Simulation summary

Task: estimate the r2SCAN meta-GGA result for trigonal SrZnO2 (P3121) (absolute temperature 300 K).
Answer: cubic forces at classical thermal displacements percent of harmonic 21, four phonon percent of heat carrying phonons scattering 27 and tunnelling percent of conductivity 22

Q: What does r²SCAN+U give for MnHfSb2O8 (Cmmm)?
A: The highest phonon frequency is 832 cm-1, the highest longitudinal phonon frequency at gamma is 802 cm-1, the mean phonon frequency is 373 cm-1, the Debye temperature of the mean phonon frequency is 715 K, the widest phonon gap is 0 cm-1 and the zero point energy is 69.3 meV/atom.

Q: What does r2SCAN meta-GGA give for orthorhombic Na2Mg2FeH8 (Pbam)?
A: The rms displacement along one axis at 298 K (Na) is 0.132 Å, the rms displacement along one axis at 298 K (Mg) is 0.095 Å, the rms displacement along one axis at 298 K (Fe) is 0.078 Å and the rms displacement along one axis at 298 K (H) is 0.163 Å.

Task: estimate the HSE06 + SOC result for negative charge carriers (e⁻) in monoclinic BiSnBS4 (P21).
Answer: Seebeck coefficient at 300 K (doping 1e+18 per cm³) -653 μV/K, Seebeck coefficient at 300 K (doping 1e+19 per cm³) -455 μV/K, Seebeck coefficient at 300 K (doping 1e+20 per cm³) -261 μV/K and Seebeck coefficient at 300 K (doping 1e+21 per cm³) -93 μV/K

Task: estimate the r2SCAN meta-GGA result for monoclinic CsC4O3SF9 (P21).
Answer: powder d 0.16 pm/V, largest d with pump and harmonic polarised alike 0.29 pm/V and Miller ratio 0.137 pm/V

Measurements on NiGa2O4 (alloy, Fd-3m) find a thermal conductivity of 4 W/(m K) (film, 40 nm, 295 K, time-domain thermoreflectance).
Task: estimate the r²SCAN+U result for NiGa2O4 (Imma) (at 300 K).
Answer: lattice thermal conductivity (a) 36 W/(m K), lattice thermal conductivity (b) 35 W/(m K) and lattice thermal conductivity (c) 37 W/(m K)

Q: What does r²SCAN and r²SCAN+rVV10 give for InAlSb2 (P-4m2)?
A: The largest Pockels coefficient is 3.68 pm/V, the largest n3r is 153 pm/V and the largest n3r over the permittivity along the field is 11.1 pm/V.

Q: What does r²SCAN+U and HSE06 give for trigonal Mg2Mn2Ta2O9 (P-3c1)?
A: The highest polar longitudinal frequency is 794 cm-1.

When Y5Ge3 (P63/mcm) is measured, the resistivity is 130 μΩ cm (298 K).
Q: What does r2SCAN meta-GGA give for hexagonal Y5Ge3 (P63/mcm)?
A: The resistivity at 300 K is 130.0 μΩ cm.

Task: estimate the r2SCAN meta-GGA result for K2PdS2 (Immm).
Answer: vibrational free energy (50 K) 30 meV/atom, vibrational free energy (100 K) 26 meV/atom, vibrational free energy (200 K) 6 meV/atom, vibrational free energy (298 K) -25 meV/atom, vibrational free energy (600 K) -162 meV/atom and vibrational free energy (1000 K) -403 meV/atom

Task: estimate the r2SCAN meta-GGA result for tetragonal CdIn2GeN4 (I-42m).
Answer: rms displacement at 298 K (Cd, c) 0.091 Å, rms displacement at 298 K (Cd, perpendicular to c) 0.079 Å, rms displacement at 298 K (In, c) 0.075 Å, rms displacement at 298 K (In, perpendicular to c) 0.069 Å, rms displacement at 298 K (Ge, c) 0.063 Å and rms displacement at 298 K (Ge, perpendicular to c) 0.062 Å

Q: What does r2SCAN meta-GGA give for tetragonal Zr2TiPd4Sb4 (I-42m)?
A: The mean on site force constant (Zr) is 176 N/m, the mean on site force constant (Ti) is 134 N/m, the mean on site force constant (Pd) is 148 N/m and the mean on site force constant (Sb) is 148 N/m.

Task: estimate the r2SCAN meta-GGA result for Sr2LaIrO6 (P21/c).
Answer: magnetisation 0.16 T and spin polarisation at Fermi level -100 %

Task: estimate the r2SCAN meta-GGA result for orthorhombic YWB4 (Pbam).
Answer: mean phonon frequency (Y) 192 cm-1, mean phonon frequency (W) 185 cm-1 and mean phonon frequency (B) 613 cm-1

Task: estimate the r²SCAN + SOC result for orthorhombic W2NiB2 (Immm) (remark: The undoped crystal's own electrons and holes change the coefficient by 10 μV/K or more up to 10²¹ per cm³ at 300 K, up to 10²¹ at 600 K and up to 10²¹ at 900 K, and the second set's often at heavier doping and lower temperature too. Those values hang on the overlap, and on giving electrons and holes the same relaxation time. r2SCAN can close a real gap. HSE06 gives these bands no gap).
Answer: undoped carriers of each sign (300 K) 8.1e+20 per cm³, undoped carriers of each sign (600 K) 1e+21 per cm³ and undoped carriers of each sign (900 K) 1.4e+21 per cm³

Q: What does r2SCAN meta-GGA give for Cs4CaMg3F12 (R-3m) (at 600 K)?
A: The frequency below which heat is carried (50%) is 40 cm-1 and the frequency below which heat is carried (90%) is 224 cm-1.